Calculated properties

According to DFT (LDA), Ti2WSi2 (P4/mbm) has a density of electronic states g(E) within roughly 0.2 eV on either side of the Fermi level of 0.413 states/eV per atom.
According to DFT-r2SCAN, the (11-20) surface of Co2Cu3Al2 (R3m) (6.5 Å film) has a density of electronic states g(E) within roughly 0.2 eV on either side of the Fermi level of 0.435 states/eV per atom and a largest on-site spin moment of 2.107 Bohr magnetons.
At the DFT-PBEsol level, Mg6Ir2Ag (P-3m1) shows a density of electronic states g(E) within roughly 0.2 eV on either side of the Fermi level of 0.427 states/eV per atom, a Hill-averaged shear modulus G_H of 30.52 GPa, a VRH Young's modulus of 81.88 GPa, a single-crystal elastic constant C11 of 161.0 GPa, a single-crystal elastic constant C12 of 66.36 GPa and a single-crystal elastic constant C13 of 40.38 GPa.
At the PBEsol+SOC level, the (311) surface of CmO2 (Fm-3m) (9.7 Å film) (remark: doubtful) shows a density of electronic states g(E) within roughly 0.2 eV on either side of the Fermi level of 0.664 states/eV per atom.
At the DFT (LDA) level, Ti4C2PSe (P-6m2) shows a density of electronic states g(E) within roughly 0.2 eV on either side of the Fermi level of 0.419 states/eV per atom.
According to DFT-r2SCAN, a Ti2Nb2C3(001) slab (C2/m) (10.5 Å thick film) has a density of electronic states g(E) within roughly 0.2 eV on either side of the Fermi level of 0.595 states/eV per atom.
According to DFT-PBEsol, BaSrPt2Ga2 (P-3m1) has a density of electronic states g(E) within roughly 0.2 eV on either side of the Fermi level of 0.534 states/eV per atom, a Hill-averaged shear modulus G_H of 15.33 GPa, a VRH Young's modulus of 42.66 GPa, a single-crystal elastic constant C11 of 114.8 GPa, a single-crystal elastic constant C12 of 91.29 GPa and a single-crystal elastic constant C13 of 43.09 GPa.
At the DFT (LDA) level, IrAlO4 (Cmmm) shows a density of electronic states g(E) within roughly 0.2 eV on either side of the Fermi level of 0.402 states/eV per atom.
In experiments on CeAl (Cmcm), the ordered moment is 1.72 μB (for Ce, by neutron scattering, on a polycrystal). According to HSE12, CeAl (Cmcm) has a density of electronic states g(E) within roughly 0.2 eV on either side of the Fermi level of 0.243 states/eV per atom, a spin polarization ratio near the Fermi energy of 19.23 % and a largest on-site spin moment of 0.978 Bohr magnetons.
At the DFT-HSE06 level, a TaRuRhGa(100) slab (I-4m2) (10.3 Å thick film) shows a density of electronic states g(E) within roughly 0.2 eV on either side of the Fermi level of 0.413 states/eV per atom.
At the DFT-PBEsol level, a (100)-oriented slab of Zr2PdNi2 (thickness: approx. 10 Å, indexing: ordered cell) shows a density of electronic states g(E) within roughly 0.2 eV on either side of the Fermi level of 0.756 states/eV per atom.
At the DFT-r2SCAN level, a Mn2ZnC(11-20) slab (R3m) (8.4 Å thick film) shows a density of electronic states g(E) within roughly 0.2 eV on either side of the Fermi level of 0.425 states/eV per atom, a spin polarization ratio near the Fermi energy of -5.09 % and a largest on-site spin moment of 3.245 Bohr magnetons.
At the DFT-HSE06 level, a KTiS2(11-20) slab (R3m) (5.3 Å thick film) shows a density of electronic states g(E) within roughly 0.2 eV on either side of the Fermi level of 0.184 states/eV per atom.
According to DFT-r2SCAN, a TaV2Si6(001) slab (C222) (12.8 Å thick film) has a density of electronic states g(E) within roughly 0.2 eV on either side of the Fermi level of 0.521 states/eV per atom.
At the r²SCAN+rVV10 level, an YTiGe(100) slab (I4/mmm) (8.0 Å thick film) shows a density of electronic states g(E) within roughly 0.2 eV on either side of the Fermi level of 0.554 states/eV per atom, a spin polarization ratio near the Fermi energy of 37.77 % and a largest on-site spin moment of 1.544 Bohr magnetons.
According to DFT-PBEsol, HfTi2N2 (Immm) has a density of electronic states g(E) within roughly 0.2 eV on either side of the Fermi level of 0.385 states/eV per atom, a Hill-averaged shear modulus G_H of 141.8 GPa, a VRH Young's modulus of 348.4 GPa, a polycrystalline Poisson's ratio ν (Hill average) of 0.229, a polycrystalline longitudinal elastic wave velocity v_l of 6.963 km/s and a transverse elastic wave velocity in the polycrystal of 4.131 km/s.
At the SOGGA level, a ZrNbAlC(11-20) slab (P-6m2) (7.9 Å thick film) shows a density of electronic states g(E) within roughly 0.2 eV on either side of the Fermi level of 0.576 states/eV per atom.
At the DFT-HSE06 level, Y2PdGe (P21/m) shows a density of electronic states g(E) within roughly 0.2 eV on either side of the Fermi level of 0.157 states/eV per atom.
According to mBEEF, a Hf2Sn(001) slab (I4/mmm) (9.6 Å thick film) has a density of electronic states g(E) within roughly 0.2 eV on either side of the Fermi level of 1.375 states/eV per atom.
At the r²SCAN+D4 level, the (111) surface of Ag3ZnIn8 (Pm-3m) (7.5 Å film) (remark: doubtful) shows a density of electronic states g(E) within roughly 0.2 eV on either side of the Fermi level of 0.350 states/eV per atom.
According to DFT-PBEsol, a TiTaSb(001) slab (I4/mmm) (7.1 Å thick film) has a density of electronic states g(E) within roughly 0.2 eV on either side of the Fermi level of 0.717 states/eV per atom.
According to DFT-PBEsol, a TaMoNiAl(110) slab (F-43m) (10.8 Å thick film) has a density of electronic states g(E) within roughly 0.2 eV on either side of the Fermi level of 0.816 states/eV per atom.
At the r²SCAN+rVV10 level, TiNbSe (P4/nmm) shows a density of electronic states g(E) within roughly 0.2 eV on either side of the Fermi level of 0.568 states/eV per atom.
According to HISS, a Zr2AuGe2(100) slab (P4/mbm) (10.2 Å thick film) has a density of electronic states g(E) within roughly 0.2 eV on either side of the Fermi level of 0.482 states/eV per atom.